Computed values

r2SCAN+rVV10 shifted to the HSE06 gap run on BiO(NO3) (Pcca) finished: long-wavelength index of refraction = 2.12, ε_inf = 4.49, RI at 589 nm = 2.19, birefringence in the long-wavelength limit = 0.117, birefringence value (Δn) at λ = 589 nm = 0.131, reciprocal dispersive power = 22
r2SCAN shifted to the HSE06 gap run on PtLaRbO3 (C2/m) finished: long-wavelength index of refraction = 2.16, ε_inf = 4.65, RI at 589 nm = 2.24, birefringence in the long-wavelength limit = 0.188, birefringence value (Δn) at λ = 589 nm = 0.238, lowest photon energy with direct absorption coefficient α_dir ≥ 1 μm⁻¹ = 3.59 eV
r2SCAN+rVV10 shifted to the HSE06 gap run on IrInF6 (C2/m) finished: long-wavelength index of refraction = 1.67, ε_inf = 2.78, RI at 589 nm = 1.69, birefringence in the long-wavelength limit = 0.145, birefringence value (Δn) at λ = 589 nm = 0.166, reciprocal dispersive power = 35
r2SCAN+rVV10 shifted to the HSE06 gap run on Bi2ZnTiO6 (P4mm) finished: long-wavelength index of refraction = 2.29, ε_inf = 5.24, RI at 589 nm = 2.37, birefringence in the long-wavelength limit = 0.082, birefringence value (Δn) at λ = 589 nm = 0.101, lowest photon energy with direct absorption coefficient α_dir ≥ 1 μm⁻¹ = 3.63 eV
r2SCAN shifted to the HSE06 gap run on K2IF5 (P-1) finished: long-wavelength index of refraction = 1.55, ε_inf = 2.40, RI at 589 nm = 1.57, birefringence in the long-wavelength limit = 0.201, birefringence value (Δn) at λ = 589 nm = 0.213, reciprocal dispersive power = 35
r2SCAN shifted to the HSE06 gap run on CuAgY2O4 (P-6m2) finished: long-wavelength index of refraction = 2.05, ε_inf = 4.20, RI at 589 nm = 2.12, birefringence in the long-wavelength limit = 0.096, birefringence value (Δn) at λ = 589 nm = 0.122, reciprocal dispersive power = 19
r2SCAN+rVV10 shifted to the HSE06 gap run on In2MnSe2S2 (C2) finished: long-wavelength index of refraction = 2.45, ε_inf = 6.02, RI at 589 nm = 2.67, birefringence in the long-wavelength limit = 0.064, birefringence value (Δn) at λ = 589 nm = 0.096, lowest photon energy with direct absorption coefficient α_dir ≥ 1 μm⁻¹ = 2.39 eV
r2SCAN shifted to the HSE06 gap run on NaZrO5P (C2/c) finished: long-wavelength index of refraction = 1.73, ε_inf = 3.00, RI at 589 nm = 1.76, birefringence in the long-wavelength limit = 0.149, birefringence value (Δn) at λ = 589 nm = 0.162, reciprocal dispersive power = 46
r2SCAN shifted to the HSE06 gap + SOC run on AcPb2NaS4 (I4/mmm) finished: long-wavelength index of refraction = 3.26, ε_inf = 10.6, RI at 589 nm = 3.54, birefringence in the long-wavelength limit = 0.060, birefringence value (Δn) at λ = 589 nm = 0.098, lowest photon energy with direct absorption coefficient α_dir ≥ 1 μm⁻¹ = 0.74 eV
r2SCAN shifted to the HSE06 gap run on Cu2ErDyO2Se2 (P4mm) finished: long-wavelength index of refraction = 2.59, ε_inf = 6.70, RI at 589 nm = 2.77, birefringence in the long-wavelength limit = 0.081, birefringence value (Δn) at λ = 589 nm = 0.139, lowest photon energy with direct absorption coefficient α_dir ≥ 1 μm⁻¹ = 2.42 eV
r2SCAN+rVV10 shifted to the HSE06 gap run on C5H8N2O (P-1) finished: long-wavelength index of refraction = 1.62, ε_inf = 2.62, RI at 589 nm = 1.64, birefringence in the long-wavelength limit = 0.249, birefringence value (Δn) at λ = 589 nm = 0.264, reciprocal dispersive power = 54
r2SCAN shifted to the HSE06 gap run on spinel WNa2O4 finished: long-wavelength index of refraction = 1.79, ε_inf = 3.22, RI at 589 nm = 1.82, reciprocal dispersive power = 40, lowest photon energy with direct absorption coefficient α_dir ≥ 1 μm⁻¹ = 6.76 eV, calculated blueshift of the absorption onset from the bandgap = 0.00 eV [measured: refractive index 1.679 (powder, at 589 nm, grain immersion)]